First-principles data

optB88-vdW predicts that platinum telluride (PtTe) in R-3m (under biaxial strain of +0.8% in the (0001) plane) (remark: without LO-TO splitting) has a highest-frequency Γ mode without LO–TO splitting of 163 cm⁻¹. In the lab, PtTe (R-3m) shows a highest zone-centre phonon of 185.1 cm⁻¹ (film, Raman).
DFT (PBEsol) predicts that intermetallic RuNi₂Ag in R-3m (remark: without LO-TO splitting) has a highest-frequency Γ mode without LO–TO splitting of 265 cm⁻¹.
PET-OMat-S (machine-learned potential) predicts that In3Al2N4As in R3m (-3% biaxial strain in the (10-10) plane) (remark: without LO-TO splitting) has a highest-frequency Γ mode without LO–TO splitting of 755 cm⁻¹.
hybrid DFT (HSE06) predicts that ordered In₀.₂Ga₀.₈Sb in I-4m2 (remark: without LO-TO splitting) has a highest-frequency Γ mode without LO–TO splitting of 226 cm⁻¹.